| formula | space group | system | method | remark | result | experiment |
|---|---|---|---|---|---|---|
| LaBiSc2O6 | R32 | - | DFT (PBEsol) | - | electron effective mass 0.48 m_e | - |
| Sn2SbI | P3m1 | - | DFT (PBEsol) | - | density 5.390 g/cm³; mean distance to the nearest neighbour 3.052 Å; lattice constant a 4.390 Å; lattice constant c 8.971 Å; mean distance from the Sn site to its first shell of neighbours 3.080 Å | - |
| In₃GaSe₃S | - | isolated sheet, -0.75% in-plane biaxial strain | DFT (r2SCAN) | - | mean distance to the nearest neighbour 2.535 Å; height between the outermost atoms 5.385 Å; shortest distance from In to its first shell of neighbours 2.563 Å; longest distance from In to its first shell of neighbours 2.774 Å | - |
| SrMg₄Si₃ | P4/mmm | - | DFT (PBEsol) | - | density 2.576 g/cm³; mean distance to the nearest neighbour 2.724 Å; lattice constant a 4.488 Å; lattice constant c 8.614 Å; mean distance from the Sr site to its 16 nearest neighbours 3.463 Å | - |
| ordered CdS₀.₅Se₀.₅ | I2₁2₁2₁ | - | PET-OMAD-S (machine-learned potential) | - | volume 26 Å³/atom | - |
| AuMnSb | I4̄m2 | - | DFT (PBE) | - | volume 22 Å³/atom | AuMnSb (F-43m): volume 21.58 Å³/atom (diffraction) |
| Ni₂Ga₂Sn | P4̄c2 | - | DFT (PBE) | - | largest spin moment on one atom 0.000 μB | - |
| ordered W₀.₅Mo₀.₅N | Cm | - | DFT (PBE) | doubtful: it includes the strain energy of another functional's geometry | formation energy -0.3 eV/atom | - |
| ordered ZnS₀.₅Se₀.₅ | P3m1 | - | PET-MAD-S 1.6 (machine-learned potential) | - | volume 21 Å³/atom | - |
| bcc Ru | - | - | AM05 | - | density of states within about 0.2 eV of the Fermi level 1.895 states/eV per atom | - |
| HfSSe | P6₃mc | - | PBE+D3(BJ) | doubtful | volume 23 Å³/atom | - |
| Rb2PdC2 | P-3m1 | +0.75% biaxial strain in the (0001) plane | DFT (PBE) | - | lattice constant a 5.497 Å; lattice constant c 5.293 Å; density 3.613 g/cm³; mean distance to the nearest neighbour 2.199 Å; shortest distance from C to its first shell of neighbours 1.274 Å; longest distance from C to its first shell of neighbours 1.274 Å | unstrained Rb2PdC2 (P-3m1): a = 5.323, c = 5.299 Å (4 K, neutron powder diffraction) |
| In₂Al₃NP₄ | Cm | (010) biaxial strain, ε = +1% | DFT (PBEsol) | - | electron effective mass 0.14 m_e | - |
| MoSSe | Cm | - | HSE06@PBE | - | calculated smallest direct gap 1.606 eV | - |
| HfPtSe₂Te₂ | P2/m | 3 GPa | MACE-MPA-0 (machine-learned potential) | - | volume 25 Å³/atom | - |
| MoMn3O8 | P2/m | +2% biaxial strain in the (001) plane | DFT (PBE) | - | largest spin moment on one atom 2.415 μB; energy relative to the unstrained cell 6.584 meV/atom; mean in-plane stress, positive in tension 5.569 GPa | - |